* Sc2Se3 [R-3c]: HSE06 calculated bandgap energy 2.01 eV; vs lab value: Sc2Se3 (Fddd): band gap = 2.13 eV
* InAlPAs [P3m1], at 1 GPa: PBEsol+D3 calculated bandgap energy 1.18 eV
* ZrSn2O6 [P-31m]: revPBE0 calculated bandgap energy 5.82 eV
* K2TlAsBr6 [R3]: PBEsol calculated bandgap energy 1.51 eV
* Mg2Zn3Te5 [I-4m2]: HSE12s calculated bandgap energy 2.54 eV
* ScAlTa2O8 [Cmmm]: HSE06 calculated bandgap energy 4.01 eV
* AlN (aluminium nitride) [P42/mnm]: LDA calculated bandgap energy 3.93 eV; vs lab value: AlN (hexagonal): band gap = 6.2 eV (300 K, direct)
* Al2O3 [R-3]: LDA calculated bandgap energy 6.09 eV; vs lab value: Al2O3 (phase not stated): band gap = 8.9 eV
* Ti3N4 (trititanium tetranitride) [R-3m]: HSE06 calculated bandgap energy 0.55 eV; vs lab value: Ti3N4 (phase not stated): optical gap = 0.93 eV
* Mg3ZnSeTe3 [Cm], +1.5% (100) biaxial strain: HSE06 calculated bandgap energy 2.47 eV
* Au3BiSe4 [C2/m], constrained to the Ag3BiSe4 lattice: HSE06 calculated bandgap energy 0.00 eV
* Gd2S3-type scandium(III) oxide: HSE06 calculated bandgap energy 3.97 eV; vs lab value: Sc2O3 (Ia-3): band gap = 6.0 eV (approximate)
* Sb2S3 (antimony(III) sulfide) [P21/c], -1.6% (010) biaxial strain: rVV10 calculated bandgap energy 1.21 eV; vs lab value: unstrained Sb2S3 (orthorhombic, Pnma): band gap = 1.72 eV (298 K, direct)
* TaPdGe2 [P4/nmm]: r2SCAN+SOC calculated bandgap energy 0.00 eV
* Cs4BeBi2 [R-3m]: LDA calculated bandgap energy 0.75 eV
* CaSn2O5 [Cmcm]: HSE06 calculated bandgap energy 3.29 eV
* BaRu2C2 [I4/mmm]: BLYP calculated bandgap energy 0.00 eV
* TiPt4Al [Cmmm]: r2SCAN+SOC calculated bandgap energy 0.00 eV
* InGaP2 [P3m1], pressurized to 1.5 GPa: HSE06@PBE calculated bandgap energy 1.50 eV; vs lab value: Ga0.5In0.5P (alloy, F-43m) at ambient pressure: band gap = 1.9 eV (298 K, direct, random alloy (disordered Ga/In))
* IrAgCu2 [P2/m]: HSE06 calculated bandgap energy 0.00 eV
* Mg2Cd5S7 [R3m]: SCAN0 calculated bandgap energy 3.41 eV
* CuNiO2 [Pmmm]: PBEsol calculated bandgap energy 0.00 eV; vs lab value: CuNiO2 (phase not stated): band gap = 2.4 eV (sol-gel film on p-Si)
* MoN [P63/mmc], +1.5% uniaxial strain along [0001], other dimensions held: HSE12 calculated bandgap energy 0.00 eV; vs lab value: unstrained MoN (P63mc): band gap = 0 eV (a metal, no gap)
* InGa2Al3N6 [P3m1]: HISS+SOC calculated bandgap energy 3.49 eV
* LuSbO4 [P2/c]: ωB97X calculated bandgap energy 9.24 eV
* TlTeO3F [P21/m]: PBE0 calculated bandgap energy 3.33 eV
* TaWN2 [Cmc21]: HSE06 calculated bandgap energy 0.00 eV
* SrPb4Se5 [Immm]: HSE06 calculated bandgap energy 1.39 eV
* Ba2Zn2SiPb [P-6m2], +2.25% shear strain between [1-100] and [11-20]: HSE06 calculated bandgap energy 0.00 eV
* Ga2In3N5 [R3m]: HSE06 calculated bandgap energy 1.04 eV
* Sr4NiAu [P4/mmm]: r2SCAN+rVV10 calculated bandgap energy 0.00 eV
* Sn3Ge4C [P3m1], +2% strain applied along the [0001] axis: PBEsol calculated bandgap energy 0.00 eV